Simulation summary

Crystal	Space group	Case	Functional	Remark	Result	experimental value
BeGeN2	P-6m2	-	PBE+D3(BJ)	doubtful	lattice parameter a 3.046 angstrom; average nearest-neighbour interatomic distance 1.758 angstrom	-
NaLiTa$_2$O$_6$	Cmmm	-	DFT (r2SCAN)	-	ΔH$_f$ -2.89 eV atom⁻¹	-
Pd2GeSi	Pmc21	+3.6% shear strain between [001] and [100]	DFT (PBEsol)	-	average nearest-neighbour interatomic distance 2.446 angstrom; shortest bond length from Pd to its first coordination sphere 2.419 angstrom; longest Pd–neighbour distance in the first coordination sphere 2.923 angstrom	-
antifluorite dimagnesium germanide	Fm-3m	-	PET-OMAD-S (machine-learned potential)	-	ΔH$_f$ -0.29 eV atom⁻¹	formation enthalpy = -120 kJ/mol (most negative of the published measurements)
InGaN2	P3m1	-	PET-MAD-S 1.6 (machine-learned potential)	without LO-TO splitting	highest-frequency Γ mode without LO–TO splitting 661 cm⁻¹	-
Sc$_2$Sb$_4$Te$_9$	-	two-dimensional structure	RPBE	-	computed lowest direct band-gap energy E$_{dir}$ 0.874 eV	-
glaserite-type K$_3$NaCr$_2$O$_8$	-	-	PET-OMAD-S (machine-learned potential)	-	softest optical mode frequency at q = 0 (negative if unstable) 14.16 cm⁻¹	-
NaCaIn3P4	P-43m	-	PBE+D4	-	ΔH$_f$ -0.32 eV atom⁻¹	-
MnIr$_3$	Cmcm	-	PET-OMat-S (machine-learned potential)	-	cell volume per atom 13.8 Å³/atom	-
TaWCo$_6$	P4/mmm	+0.8% biaxial strain in the (001) plane	DFT (r2SCAN)	-	strain perpendicular to the (001) plane -0.749 %	-
wurtzite indium monophosphide	-	-	WC	-	cell volume per atom 25.5 Å³/atom	InP (F-43m): volume = 25.27 Å³/atom (diffraction)
KCoO2	Cmme	+2% biaxial strain in the (110) plane, other dimensions held	DFT (PBEsol)	doubtful	directional harmonic mean hole mass ⟨1/m$_h$*⟩⁻¹ 1.089 mₑ	-
MnZnOS	P3m1	-1.5% uniaxial strain along [0001]	SevenNet-l3i5 (machine-learned potential)	without LO-TO splitting	highest-frequency Γ mode without LO–TO splitting 408 cm⁻¹	-
rutile (titanium(IV) oxide)	-	+2.4% biaxial strain in the (001) plane, other dimensions held	PET-OMat-S (machine-learned potential)	-	E$_{strain}$ 15.24 meV atom⁻¹; mean biaxial stress (tension positive) 8.769 GPa	-
HfTiN	Pmn21	+2.4% biaxial strain in the (010) plane	DFT (PBEsol)	-	DOS within ~0.2 eV of E$_F$ 0.485 states/eV per atom; E$_{strain}$ 11.73 meV atom⁻¹; mean biaxial stress (tension positive) 5.847 GPa	-
W7Nb	P-4m2	+1.6% uniaxial strain along [100]	PET-OMat-S (machine-learned potential)	-	cell volume per atom 16.8 Å³/atom	-
PdCrO$_2$	C2/m	-0.75% biaxial strain in the (010) plane	MACE-MPA-0 (machine-learned potential)	-	cell volume per atom 11.9 Å³/atom	-
NiAs-type NbS	P63/mmc	-	DFT (r2SCAN)	-	cell volume per atom 15.9 Å³/atom	volume = 15.42 Å³/atom (diffraction)
MgSnO$_2$	P2$_1$/m	+0.5% uniaxial strain along [010]	revPBE+D3(BJ)	-	directional harmonic mean hole mass ⟨1/m$_h$*⟩⁻¹ 1.137 mₑ; E$_{strain}$ 0.041 meV atom⁻¹; uniaxial stress (+ tensile, − compressive) 0.281 GPa	-
HfRhGe	P-62m	-2% biaxial strain in the (0001) plane	DFT (r2SCAN)	-	cell volume per atom 16.0 Å³/atom	-
NbW$_4$	C2/m	-	DFT (PBEsol)	-	cell volume per atom 16.0 Å³/atom	-
Co3Pd	C2/m	-	DFT (PBEsol)	-	cell volume per atom 11.6 Å³/atom	-
CdSnO$_2$	P4mm	-	r²SCAN+rVV10	-	softest optical mode frequency at q = 0 (negative if unstable) 117.5 cm⁻¹	-
L21 MnNi$_2$Ge	-	+1.5% uniaxial strain along [001]	optB88-vdW	-	DOS within ~0.2 eV of E$_F$ 0.688 states/eV per atom; Fermi velocity averaged over the Fermi surface 3.890 10⁵ m/s; spin polarisation near the Fermi level -26.22 %; largest local magnetic moment (spin contribution) 3.258 Bohr magnetons	-
Bi$_3$Te$_2$S	P-3m1	-2.4% biaxial strain in the (0001) plane	PET-MAD-S 1.6+D3(BJ) (machine-learned potential)	without LO-TO splitting	highest-frequency Γ mode without LO–TO splitting 236 cm⁻¹	-
SrCaRu$_2$O$_6$	I-42m	+1.5% uniaxial strain along [100]	DFT (PBE)	-	lattice parameter c 7.976 angstrom; volumetric mass density 5.822 g/cm³; average nearest-neighbour interatomic distance 2.098 angstrom; shortest bond length from Sr to its first coordination sphere 2.568 angstrom; longest Sr–neighbour distance in the first coordination sphere 2.788 angstrom; average lateral strain -0.473 %	-
LiAg$_3$I$_4$	C2/m	-	MACE-MPA-0 (machine-learned potential)	-	cell volume per atom 29.1 Å³/atom	-
In$_3$GaTe$_2$Se$_2$	P3m1	+1.6% biaxial strain in the (0001) plane, other dimensions held	HSE06@PBE	doubtful: the step to a band edge, which was taken from another method's bands, may not hold here	computed bandgap 0.00 eV	-
RuNiAl$_2$	Cmmm	-	DFT (PBE)	-	DOS within ~0.2 eV of E$_F$ 0.242 states/eV per atom	-
lanthanum zinc titanate	R-3	-3% biaxial strain in the (0001) plane, other dimensions held	DFT-LDA	doubtful	average electron effective mass 3.14 mₑ	-
GeSc$_2$Se$_2$Te$_2$	I-4m2	-	PET-OMAD-S (machine-learned potential)	-	softest optical mode frequency at q = 0 (negative if unstable) -44.97 cm⁻¹	-
SnSiC$_2$	R3m	-	RPBE+D3	without LO-TO splitting	highest-frequency Γ mode without LO–TO splitting 798 cm⁻¹	-